Simulation summary

* Nb$_3$TaVN$_5$ (niobium tantalum vanadium nitride) (Cm), +1% biaxial strain parallel to (001): DFT (PBEsol) atomic volume 10 Å^3/atom
* BaPbTa2O6 (P4/mmm), +2% biaxial strain in the (001) plane, other dimensions held: MACE-MPA-0 (machine-learned potential) elastic strain energy 13.17 meV per atom, average in-plane stress (σ$_{xx}$ + σ$_{yy}$)/2 (tensile > 0) 7.183 GPa
* C$_{14}$H$_{22}$CuN$_4$ (P$\bar{1}$), under 1 GPa pressure: r2SCAN+D3(BJ) (remark: doubtful) average electron effective mass 4.36 m_e
* ScZrP$_2$ (scandium zirconium phosphide) (Fd$\bar{3}$m): MS-B86bl (remark: doubtful: it includes the strain energy of another functional's geometry) relative energy vs. R$\bar{3}$m ordering 0.030 meV per atom
* SbInF$_6$ (R$\bar{3}$), biaxially strained by -2.25% in the (0001) plane, cell otherwise fixed: DFT (PBEsol) (remark: doubtful) directionally averaged hole effective mass (harmonic mean) 1.601 m_e
* intermetallic Pt$_2$AgCu$_2$In (P3m1): r2SCAN meta-GGA (remark: doubtful: it includes the strain energy of another functional's geometry) E$_f$ -0.1 eV/atom
* Mg$_2$Hg$_2$ZnSe$_5$ (magnesium mercury zinc selenide) (I$\bar{4}$m2): PET-MAD-S 1.6 (machine-learned potential) modulus of rigidity (Hill average) 18.17 GPa, Hill-averaged Young's modulus 48.55 GPa, second-order elastic constant C$_{11}$ 77.59 GPa, second-order elastic constant C$_{12}$ 26.95 GPa, second-order elastic constant C$_{13}$ 42.62 GPa, second-order elastic constant C$_{33}$ 64.05 GPa
* intermetallic Fe$_3$Zn (R$\bar{3}$m), alternating spin-up and spin-down (11$\bar{2}$0) planes: r2SCAN meta-GGA calculated VBM–CBM gap 0.0 eV
* SrBi$_2$S$_4$ (strontium bismuth sulfide) (R$\bar{3}$m), same cell size and shape as CaBi$_2$S$_4$: rev-vdW-DF2 modulus of rigidity (Hill average) 28.07 GPa, Hill-averaged Young's modulus 71.38 GPa, second-order elastic constant C$_{11}$ 102.7 GPa, second-order elastic constant C$_{12}$ 33.08 GPa, second-order elastic constant C$_{13}$ 35.74 GPa
* AgCd2GaTe4 (I-42m): HSE06 hybrid DFT calculated VBM–CBM gap 1.4 eV
* Ga3AlNP3 (Pmm2): r2SCAN meta-GGA crystal density 4.069 g/cc, mean nearest-neighbor separation 2.212 angstrom, lattice constant a 3.673 angstrom, cell parameter along the b axis 3.721 angstrom, c-axis lattice parameter 10.24 angstrom, average nearest-neighbor distance at the 4-coordinate P site 2.321 angstrom
* intermetallic Fe$_5$Co$_2$Ni (I4/mmm), -2% biaxial strain parallel to (001): DFT (PBEsol) density of states within about 0.2 eV of the Fermi energy 0.887 states/eV per atom, spin polarization around the Fermi energy -63.49 %, maximum local spin moment 2.627 μ_B, elastic strain energy 5.726 meV per atom, average in-plane stress (σ$_{xx}$ + σ$_{yy}$)/2 (tensile > 0) -3.764 GPa
* silver, -1.5% biaxial strain parallel to (110): HSE06 hybrid DFT calculated VBM–CBM gap 0.0 eV; vs experimental value: unstrained Ag (Fm-3m): band gap 0 eV (a metal, no gap)
* antimony pentachloride (P6$_3$/mmc), under 1 GPa pressure: HSE06+D3 calculated VBM–CBM gap 3.0 eV
* CaFeOTe (P21/m), +2% biaxial strain in the (001) plane: SCAN net magnetization 0.0 Bohr magnetons per atom
* PdPt2 (C2/m): r2SCAN meta-GGA density of states within about 0.2 eV of the Fermi energy 1.722 states/eV per atom
* CsCl-type nitinol: MS0 E$_f$ -0.4 eV/atom; vs experimental value: formation enthalpy -15.9 kcal/mol (CsCl type, 298 K)
* Fe4Pt3Mn (Pmmm): HSE06 hybrid DFT (remark: doubtful: the cell isn't fully relaxed) net magnetization 2.3 Bohr magnetons per atom
* La2GaAl2Sb (P-6m2): HSEsol density of states within about 0.2 eV of the Fermi energy 0.180 states/eV per atom
* intermetallic Hf$_6$Zn$_4$InPb (I4/mmm): HSEsol calculated VBM–CBM gap 0.0 eV
* GdVO4 (I41/amd), -2.4% uniaxial strain along [001]: MVS net magnetization 1.2 Bohr magnetons per atom
* Sr$_3$In$_2$Cu$_2$O$_5$Se$_2$ (I4/mmm): N12 (remark: doubtful: it includes the strain energy of another functional's geometry) E$_f$ -1.6 eV/atom
* BaTaO$_3$ (barium tantalum oxide) (Pm$\bar{3}$m): DFT (PBEsol) K$_0$ 197 GPa
* CN$_6$O (Pnma), under 4 GPa pressure: HSE06+D3(BJ) calculated direct gap E$_g$,dir 4.577 eV, median optical transition energy 7.729 eV